Calculated properties

At the vdW-DF-cx level, halite (NaCl) shows a lattice constant a of 5.656 Å. As measured, it has a = 5.63 Å (X-ray diffraction).
According to HSEsol, BaLa2ZnO5 in I4/mcm has an energy of formation of -2.98 eV/atom.
At the BLYP level, 1:2 ordered perovskite Ta2MgBa3O9 shows a calculated band gap of 3.36 eV.
At the MS2 level, orthorhombic perovskite NbAgO3 in #57 shows a volume of 12.2 Å³/atom. Measurements on it find a volume of 12.15 Å³/atom (292 K, diffraction).
At the DFT-LDA level, Cu3N in Pm-3m (remark: the highest polar mode's) shows a TO phonon at Γ of 703 cm⁻¹.
At the revPBE+D3 level, Ta2K3AsSe11 in #9 shows an energy of formation of -0.70 eV/atom.
At the optB88-vdW level, rocksalt ZrN in #225 shows an energy of formation of -1.96 eV/atom. Experimentally, ZrN (Fm-3m) has a formation enthalpy of -366 kJ/mol (cubic).
At the optB88-vdW level, rocksalt ZrC shows a longitudinal speed of sound of 8.22 km/s, a transverse speed of sound of 5.00 km/s and a Debye temperature of 698 K. In the lab, it shows a longitudinal speed of sound of 8.24 km/s (298 K) and a Debye temperature of 700 K (from elastic constants, per gram-atom basis, average or preferred value).